DFT results

BEEF-vdW run on calcite-type MnCO3 finished: calculated least direct gap = 2.86 eV
vdW-DF2 run on alpha-Na2B4O7 finished: volume = 11.7 Å³/atom; vs observed: volume = 10.13 Å³/atom (diffraction)
G₀W₀@HSE06 run on Mn2ZnAs2 (P-3m1, trigonal), single point on the r2SCAN geometry finished: calculated least direct gap = 1.36 eV
HSE06+D3 run on hexagonal TiB2 finished: isotropic shear modulus = 307 GPa, isotropic Young's modulus = 682 GPa, isotropic Poisson's ratio = 0.112, elastic constant C11 = 758 GPa, elastic constant C12 = 69.5 GPa, elastic constant C13 = 117 GPa; vs observed: shear modulus = 259 GPa (ceramic, extrapolated to zero porosity), Young's modulus = 540 GPa (ceramic, density 4.5 g/cm3), Poisson's ratio = 0.11 (ceramic, hot pressed), C11 = 690 GPa (hexagonal, single crystal, 298 K), C12 = 48 GPa (single crystal, dynamic resonance), C13 = 98.4 GPa (single crystal, 300 K, rectangular parallelepiped resonance)
revTPSS run on hexagonal FeGe (P6/mmm) finished: volume = 13.8 Å³/atom; vs observed: FeGe (P213): volume = 12.89 Å³/atom (diffraction)
r2SCANh run on lacunar spinel GaNb4S8 finished: calculated band gap = 0.00 eV; vs observed: band gap = 0.13 eV (cubic lacunar spinel, single crystal, 300 K, infrared reflectivity)
LC-ωPBE run on triclinic CuWO4, single point on the r2SCAN geometry finished: calculated band gap = 8.61 eV; vs observed: band gap = 2.3 eV
RPBE run on Ba3Dy2P4S16 (Pbcn, orthorhombic) finished: volume = 27.8 Å³/atom; vs observed: volume = 24.72 Å³/atom (293 K, diffraction)